Simulation summary

formula  space group  system  method  result  lab value
YLuV2O8  I-4  -  HSE  theoretical smallest valence-to-conduction band gap at the same k-point 4.429 eV; hole effective mass (harmonic mean over directions) 2.239 mₑ; shear modulus (VRH average) 66.29 GPa; Young's modulus (Voigt–Reuss–Hill average) 174.3 GPa; second-order elastic constant C11 266.2 GPa; second-order elastic constant C12 127.3 GPa  -
vacancy-ordered double perovskite rubidium hexachlorostannate  -  under uniaxial strain of +2% in the [001] direction  GW (G₀W₀@HSE06)  theoretical smallest valence-to-conduction band gap at the same k-point 5.623 eV  unstrained Rb2SnCl6 (Fm-3m): optical gap = 4.42 eV (powder, diffuse reflectance)
YBiO2S  P3m1  -  HSE  theoretical smallest valence-to-conduction band gap at the same k-point 3.698 eV  -
ZrGeC2  P3m1  cell parameters taken from ZrSiC2  DD-RSH-CAM  theoretical smallest valence-to-conduction band gap at the same k-point 1.660 eV  -
Ga2TeSe  P-6m2  -  GW (G₀W₀@r2SCAN)  theoretical smallest valence-to-conduction band gap at the same k-point 1.330 eV  GaTe0.5Se0.5 (alloy, monoclinic, C2/m): band gap = 1.8 eV (nanostructure, photoluminescence)
hexagonal boron nitride  -  under uniaxial strain of +0.75% in the [1-100] direction  RS-DDH  theoretical smallest valence-to-conduction band gap at the same k-point 6.772 eV  BN (hexagonal (h-BN), P63/mmc): smallest direct gap = 6.45 eV (film, doped, 300 K, photocurrent excitation spectroscopy)
barium nickelate (BaNiO3)  P6_3mc  ε_biax = +1% in the (0001) plane  r2SCANh  theoretical smallest valence-to-conduction band gap at the same k-point 2.796 eV  -
silver indium telluride (AgInTe2)  I-42m  ε_biax = -0.5% in the (110) plane  evGW0@r2SCAN  theoretical smallest valence-to-conduction band gap at the same k-point 1.947 eV  unstrained AgInTe2 (I-42d): smallest direct gap = 1.12 eV (300 K, absorption)